Calculated properties

Compound	Symmetry	Case	Functional	Remark	Result	experiment
Al2PAs	P-4m2	-	GW (G0W0 from PBEsol)	-	calculated E_gap 2.04 eV	-
SnSiO4	P-421m	-	DFT (PBE)	-	volume 10.3 Å^3/atom	-
ZnCaO2	R3m	R3m-ordered, unlike-pair fraction 38%	rigid-ion Morse (force field)	-	v_t (polycrystal) 3.560 km/s; Debye temperature derived from elastic moduli 528.4 K	-
chalcopyrite copper gallium diselenide	-	+0.5% [001] uniaxial strain	DFT (PBEsol)	doubtful: the gap is so narrow that the bands may be crossed or inverted	calculated E_gap 0.12 eV	unstrained CuGaSe2 (I-42d): band gap 1.63 eV
Sn8Ni3Co	P4/mmm	-	DFT (r2SCAN)	doubtful: it includes the strain energy of another functional's geometry	heat of formation -0.10 eV/atom	-
HfBa2O4	I4/mmm	-1% [001] uniaxial strain	HSE06@PBE	-	calculated E_g (direct) 5.224 eV	-
Tl3ClBr2	P-6m2	-	optB86b-vdW	-	electron effective mass 0.25 m0	-
IGZO	R3m	(0001) in-plane biaxial strain of -1%	DFT (PBEsol)	-	unit-cell parameter a 3.282 angstrom; unit-cell edge length c 26.00 angstrom; theoretical density 6.449 g/cm^3; mean distance to the closest neighbouring atom 1.978 angstrom; shortest O nearest-neighbour distance 1.895 angstrom; d_max from O to its first coordination shell 2.184 angstrom	InGaZnO4 (R-3m): density 6.1 g/cm³ (single crystal, epitaxial film, X-ray reflectivity)
Cd4Te3Se	P-43m	(111) in-plane biaxial strain of +1%	SevenNet-l3i5 (machine-learned potential)	-	volume 35.2 Å^3/atom	-
Cu3BiS3	R-3	(0001) in-plane biaxial strain of -1.6%	DFT (PBEsol)	-	unit-cell parameter a 6.563 angstrom; unit-cell edge length c 19.96 angstrom; theoretical density 6.634 g/cm^3; mean distance to the closest neighbouring atom 2.380 angstrom; shortest Bi nearest-neighbour distance 2.816 angstrom; d_max from Bi to its first coordination shell 2.826 angstrom	unstrained Cu3BiS3 (phase not stated): density 5.9 g/cm³ (synthetic, fused; specific gravity)
antimony telluride	R-3m	+1.5% [11-20] uniaxial strain	PBE+D3(BJ)	-	volume 31.6 Å^3/atom	unstrained Sb2Te3 (R-3m): volume 31.24 Å³/atom (diffraction)
HfGe2SiO8	Pm	-	MACE-MPA-0 (machine-learned potential)	-	Hill shear modulus 129.2 GPa; VRH-averaged elastic modulus E 323.3 GPa	-
In2SeS	P-3m1	-	PBE+D3(BJ)	-	calculated E_gap 0.55 eV	-
Sr2TiSnO6	P4/mmm	+2.25% shear strain between [110] and [001]	DFT (PBEsol)	doubtful	harmonic average of the effective mass of holes over crystal directions 1.110 m0	-
manganese(II) bromide	C2/m	3 GPa	DFT (LDA)	-	highest spin moment of any atom 4.652 μ_B	MnBr2 (CdI2 type, P-3m1) at ambient pressure: ordered moment 5 μB (for Mn)
YSc2N3	P-3m1	-	PET-OMAD-S (machine-learned potential)	-	heat of formation -1.98 eV/atom	-
In4Te2SeS	Cm	-	PBE+D3(BJ)	-	unit-cell parameter a 17.13 angstrom; lattice parameter b 4.158 angstrom; unit-cell edge length c 7.113 angstrom; theoretical density 5.434 g/cm^3; mean distance to the closest neighbouring atom 2.670 angstrom; ∠(a, c) of the conventional cell 95.26 deg	-
BiSbSeTe2	-	sheet, +1% biaxial strain in its plane	PET-OMat-S (machine-learned potential)	without LO-TO splitting	highest Γ-point phonon frequency 169 cm⁻¹	-
Na6CTe	Pmmm	-	PBE+D3	-	DOS within ~0.2 eV of E_F 0.260 states/eV per atom	-
rutile titanium dioxide	-	(001) in-plane biaxial strain of +0.5%	DFT (r2SCAN)	-	volume 10.5 Å^3/atom	unstrained TiO2 (P42/mnm): volume 10.39 Å³/atom (diffraction)
Mo4SSe7	Cm	4 GPa	r2SCAN+rVV10	-	volume 19.0 Å^3/atom	-
barium indium niobate	Amm2	at the lattice parameters of Pb2InNbO6	TPSS	-	calculated E_gap 2.07 eV	-
SnCuAuAg	P3m1	-	AM05	doubtful: it includes the strain energy of another functional's geometry	heat of formation 0.18 eV/atom	-
ice VIII (water)	-	(001) in-plane biaxial strain of +1%	HSE06@PBE	-	calculated E_gap 7.22 eV	unstrained H2O (ice, P63/mmc): optical gap 7.4 eV (ultraviolet absorption edge)